CsYZnSe3 in Cmcm by HSE06 → calculated least direct gap 3.13 eV, density 4.70 g/cm³, energy above competing phases -32 meV/atom [lab value: band gap = 2.29 eV ((001) face, optical), density = 4.864 g/cm³ (orthorhombic, single crystal, 153 K, X-ray density)]
orthorhombic BiSbTeS2 in Pnma by HSE06 → calculated least direct gap 1.72 eV
orthorhombic RbCuO2 in Cmcm by HSE06 → calculated least direct gap 3.42 eV
orthorhombic lithamide in Pnma by r2SCAN+D3 → calculated least direct gap 3.49 eV
CsB(OH)4·2H2O in C2 by HSE06 → calculated least direct gap 6.97 eV
TlAcSe2 in P63/mmc by HSE06 → calculated least direct gap 2.72 eV
trigonal Li2Tm3PS4 in P3m1 by HSE06 (remark: 4f levels left out) → calculated least direct gap 2.51 eV
monoclinic Tl2AgScCl6 in C2/m by HSE06 → calculated least direct gap 4.59 eV
Li5OBr3 in P4/mmm by HSE06 → calculated least direct gap 6.18 eV
monoclinic lead(II) tungstate in Cc by HSE06 → calculated least direct gap 3.44 eV, density 8.78 g/cm³, energy above competing phases 49 meV/atom [lab value: PbWO4 (I41/a): density = 8.46 g/cm³ (given as specific gravity); PbWO4 (scheelite, I41/a): band gap = 3.9 eV]
hexagonal indium(II) telluride in P63/mmc by LDA → calculated least direct gap 0.26 eV [lab value: InTe (P63/mmc): band gap = 2.1 eV (film, 1 layer, scanning tunnelling spectroscopy)]
Li2Th3As2O4 in I4/mmm by HSE06 → calculated least direct gap 1.53 eV